Simulation summary

Q: What does HSE06 hybrid DFT give for NaMgSb in Pnma?
A: The formation energy per atom is -0.61 eV atom⁻¹.

Q: What does r2SCAN meta-GGA give for barium diazide in C2/m?
A: The ion-clamped dielectric constant (r²SCAN) is 2.66.

Q: What does r2SCAN meta-GGA give for ordered PbI0.5BrCl0.5 in Pmc2_1?
A: The ion-clamped dielectric constant (r²SCAN) is 5.91.

Task: estimate the r2SCAN meta-GGA result for Ag3In in P63/mmc.
Answer: minimum eigenvalue of the electron-phonon resistivity tensor ρe-ph at room temperature 5.70 μΩ-cm, maximum-to-minimum directional resistivity ratio 1.24, ρph(77 K) from Ziman's formula with r2SCAN 1.39 μΩ-cm, temperature coefficient of the phonon-limited resistivity at room temperature in r2SCAN 0.343 % per K, Drude relaxation time at room temperature (r2SCAN) 11.8 fs and unscreened plasma frequency ωp from the r²SCAN functional 7.97 eV

Task: estimate the r2SCAN, for the best-conducting or the mean polarisation result for CuGa in P2_13 (remark: above a zero of ε1 at 0.30 eV that is too damped to count).
Answer: ħω_p of the lowest plasmon (most conductive polarisation or polarisation average) 14.75 eV

Q: What does r2SCAN meta-GGA give for MgNbB4 in Immm?
A: The volume per atom is 9.3 Å³/atom.

Task: estimate the r2SCAN meta-GGA result for Pd2SBr2 in I41/amd.
Answer: CBM effective mass 1.13 m₀

Q: What does r2SCAN+rVV10 with independent particles and HSE06's gap, where absorption reaches 1 per μm give for RbHf2AsS3 in Cm (gap: HSE06, wavelength: 589, thickness: 500)?
A: The threshold energy hν for an absorption coefficient of 1 per micron is 0.81 eV.

Task: estimate the r2SCAN+rVV10, from the optical spectrum result for ThSiI in P-3m1.
Answer: ħω_p (Drude) 3.92 eV

Q: What does r2SCAN meta-GGA give for SrCaPd4 in F-43m?
A: The mass density is 7.85 g/cm³, the energy relative to the most stable decomposition products is 9 meV per atom, the E_coh is 4.06 eV atom⁻¹ and the N(EF) is 0.44 per eV per atom.

Task: estimate the r2SCAN meta-GGA result for Na2LiGaF6 in R3.
Answer: volume per atom 11.0 Å³/atom

Measurements on RbGeBr3 (perovskite) find a band gap of 2.74 eV.
Task: estimate the r2SCAN meta-GGA result for rhombohedral perovskite rubidium germanium tribromide.
Answer: calculated E_gap 1.52 eV

Task: estimate the r2SCAN+rVV10 result for mitrofanovite Pt3Te4 in R-3m.
Answer: mass density 10.97 g/cm³, energy relative to the most stable decomposition products -6 meV per atom, E_coh 4.46 eV atom⁻¹ and N(EF) 0.29 per eV per atom

Q: What does r2SCAN meta-GGA give for LiTi4Si4 in Immm?
A: The mass density is 3.73 g/cm³, the energy relative to the most stable decomposition products is 189 meV per atom, the E_coh is 4.86 eV atom⁻¹ and the N(EF) is 0.49 per eV per atom.

Task: estimate the HSE06 hybrid DFT result for NaBa2TlPo4 in I-42m.
Answer: calculated min. direct gap 1.09 eV

Q: What does HSE06 hybrid DFT give for Dion–Jacobson layered perovskite RbBiNb2O7?
A: The static dielectric constant κ is 25.7.

Q: What does HSE06 hybrid DFT give for Na2Zn5Sc2S9 in P3m1?
A: The calculated E_gap is 2.71 eV.

Task: estimate the HSE06 hybrid DFT result for BiPoI in P3m1.
Answer: calculated min. direct gap 1.14 eV

Q: What does HSE06 hybrid DFT give for CsLiTe in P6_3/mmc?
A: The formation energy per atom is -1.16 eV atom⁻¹.

Q: What does r2SCAN, with a core hole give for LiLaSb2 in P4/nmm (element: Sb)?
A: The mean EB(Sb 3d5/2) with the core hole included is 526.95 eV and the maximum Sb 3d5/2 BE difference between sites is 1.04 eV.

In the lab, SbI3Cl8 (P-1) shows a volume of 31.29 Å³/atom (diffraction).
Q: What does r2SCAN+rVV10 give for SbI3Cl8 in P-1?
A: The volume per atom is 31.1 Å³/atom.

Task: estimate the r2SCAN meta-GGA result for ordered NaAu4In0.5Al3.5 in I222.
Answer: net magnetic moment μ 0.00 Bohr magnetons per atom

Task: estimate the r2SCAN meta-GGA result for caesium disulfate in C2.
Answer: mass density 3.36 g/cm³, energy relative to the most stable decomposition products 15 meV per atom and E_coh 4.26 eV atom⁻¹

Q: What does HSE06 hybrid DFT give for dicalcium stannate in Pbam?
A: The static dielectric constant κ is 11.9.

Q: What does r2SCAN, of the electrons alone, at long wavelengths give for lithium metathiogermanate in C2/m?
A: The optical index n is 2.624 and the refractive index anisotropy (Δn) is 0.307.

Task: estimate the HSE06 hybrid DFT result for RbH2AsO4 in Fdd2.
Answer: calculated min. direct gap 6.05 eV

Q: What does rev-vdW-DF2 give for BiSb2TeBr in R3m?
A: The calculated min. direct gap is 0.05 eV.

Task: estimate the r2SCAN meta-GGA result for Li2RhGa in F-43m.
Answer: mass density 5.89 g/cm³, energy relative to the most stable decomposition products -52 meV per atom and N(EF) 0.30 per eV per atom

Task: estimate the r2SCAN meta-GGA result for RbCaIrH6 in P63mc.
Answer: formation energy per atom -0.56 eV atom⁻¹

Task: estimate the DFT (PBEsol) result for ScP2O6F in I-42d.
Answer: static dielectric constant κ 7.7

In the lab, ZrO2 (monoclinic, P21/c) shows a highest zone-centre phonon of 757 cm⁻¹ (highest Raman-active mode, Raman spectroscopy).
Q: What does DFT (PBEsol) give for rutile-type ZrO2 in P42/mnm (remark: without LO-TO splitting)?
A: The highest optical phonon frequency at Γ is 767 cm-1.

Q: What does r2SCAN meta-GGA give for Cs3Rh6Bi2As4 in I4/mmm?
A: The mass density is 7.45 g/cm³, the energy relative to the most stable decomposition products is 20 meV per atom, the E_coh is 3.97 eV atom⁻¹ and the N(EF) is 0.34 per eV per atom.